Calculated properties

At the PET-OMat-S (machine-learned potential) level, Ca2SbI (No. 156) (remark: without LO-TO splitting) shows a maximum zone-center phonon frequency (no LO-TO splitting) of 206 1/cm. According to RPBE, rock-salt scandium antimonide (remark: without LO-TO splitting) has a maximum zone-center phonon frequency (no LO-TO splitting) of 198 1/cm. At the PBE level, NaAgClBr (R3m) (remark: without LO-TO splitting) shows a maximum zone-center phonon frequency (no LO-TO splitting) of 156 1/cm. According to LDA, ZrGeTe (P4/nmm) (remark: without LO-TO splitting) has a maximum zone-center phonon frequency (no LO-TO splitting) of 239 1/cm. According to PBE, PbGe2Te3 (No. 164) (remark: without LO-TO splitting) has a maximum zone-center phonon frequency (no LO-TO splitting) of 150 1/cm. At the rev-vdW-DF2 level, PbTiBr6 (No. 149) (remark: without LO-TO splitting) shows a maximum zone-center phonon frequency (no LO-TO splitting) of 233 1/cm. According to r2SCAN, wurtzite gallium arsenide ((0001) in-plane biaxial strain of +2.4%, no out-of-plane cell relaxation) (remark: without LO-TO splitting) has a maximum zone-center phonon frequency (no LO-TO splitting) of 254 1/cm. As measured, GaAs (P63mc) has a highest zone-centre phonon of 267 cm⁻¹ (nanostructure, Raman scattering at room temperature). At the PET-MAD-S 1.6 (machine-learned potential) level, Al2AsSb (R3m) (+2% uniaxial strain along [11-20], other dimensions held) (remark: without LO-TO splitting) shows a maximum zone-center phonon frequency (no LO-TO splitting) of 348 1/cm. At the MEAM (force field) level, B2 CuPd (-1% equibiaxial strain in (001)) (remark: without LO-TO splitting) shows a maximum zone-center phonon frequency (no LO-TO splitting) of 180 1/cm. According to GFN1-xTB (tight binding), Ga4Al2P5Sb (Pm) (remark: without LO-TO splitting) has a maximum zone-center phonon frequency (no LO-TO splitting) of 417 1/cm. According to MACE-MPA-0 (machine-learned potential), ScNO4 (I41/amd) (remark: without LO-TO splitting) has a maximum zone-center phonon frequency (no LO-TO splitting) of 836 1/cm. According to SevenNet-l3i5 (machine-learned potential), HfWTi2O8 (No. 44) (remark: without LO-TO splitting) has a maximum zone-center phonon frequency (no LO-TO splitting) of 721 1/cm. According to PBE, HfTiZr2O8 (No. 71) (remark: without LO-TO splitting) has a maximum zone-center phonon frequency (no LO-TO splitting) of 763 1/cm. According to PBEsol, In2GaBi3 (No. 44) (remark: without LO-TO splitting) has a maximum zone-center phonon frequency (no LO-TO splitting) of 170 1/cm. According to MACE-MPA-0 (machine-learned potential), RhAl3 (No. 221) (remark: without LO-TO splitting) has a maximum zone-center phonon frequency (no LO-TO splitting) of 339 1/cm. According to SevenNet-l3i5 (machine-learned potential), Li2VNbO6 (No. 83) (remark: without LO-TO splitting) has a maximum zone-center phonon frequency (no LO-TO splitting) of 824 1/cm.